Calculations on Cd2HgS3 [Imm2] with DFT-PBE yield an elastic Debye temperature of 197.1 K.
Calculations on PtPd5Si3 [Amm2] with PET-OMat-S (machine-learned potential) (remark: without LO-TO splitting) yield a highest zone-center phonon frequency of 367 cm⁻¹.
Calculations on Sc2GaN3 [I4/mmm] (on the lattice of Sc2InN3) with PET-OMAD-S (machine-learned potential) yield a shear modulus (Hill average) of 106.5 GPa, a Young's modulus (Hill average) of 252.8 GPa, an elastic constant C11 of 319.8 GPa, an elastic constant C12 of -1.30 GPa, an elastic constant C13 of 98.05 GPa and an elastic constant C33 of 187.9 GPa.
Calculations on Ta2Nb2CN3 [I4/mmm] (P = 5 GPa) with DFT-PBEsol yield a density of states within about 0.2 eV of the Fermi level of 0.438 states/eV per atom.
With DFT-PBEsol, we obtain for InGa2As3 [Imm2] (remark: without LO-TO splitting) a highest zone-center phonon frequency of 263 cm⁻¹.
With DFT-PBEsol, we obtain for LiPt2Sn [Fm-3m] a calculated band gap of 0.00 eV.
With DFT-PBE, we obtain for Na2Au2PbGe [Cm] ((001) in-plane biaxial strain of +4.5%) a lattice constant a of 11.36 Å, a lattice constant b of 4.838 Å, a lattice constant c of 7.746 Å, a density of 8.063 g/cm³, a mean distance to the nearest neighbour of 2.835 Å and a shortest distance from Pb to its first shell of neighbours of 2.914 Å.
With DFT-r2SCAN, we obtain for Si3Ge5 [Pmm2] (-0.75% biaxial strain in the (100) plane) a lowest optical phonon at the zone centre (negative if imaginary) of 89.29 cm⁻¹.
With DFT-PBEsol, we obtain for AuSn2Sb2 [C2/c] a volume of 25.1 Å³ per atom.
With DFT-PBEsol, we obtain for ordered Mg0.25Zn0.75O [P3m1] (P = 9 GPa) a mean electron effective mass of 0.22 electron masses.
With DFT (LDA), we obtain for NiPS3 [C2/m] ((001) in-plane biaxial strain of -0.5%) a largest spin moment on one atom of 0.911 μB, an energy relative to the unstrained cell of 0.558 meV/atom and a mean in-plane stress, positive in tension of -1.071 GPa. In experiments on unstrained NiPS3 (monoclinic layered honeycomb, C2/m), the ordered moment is 1.05 μB (for Ni, quoted from earlier experiment).
With DFT-PBEsol, we obtain for CaPbHf2O6 [P4/mmm] a bulk modulus of 179 GPa.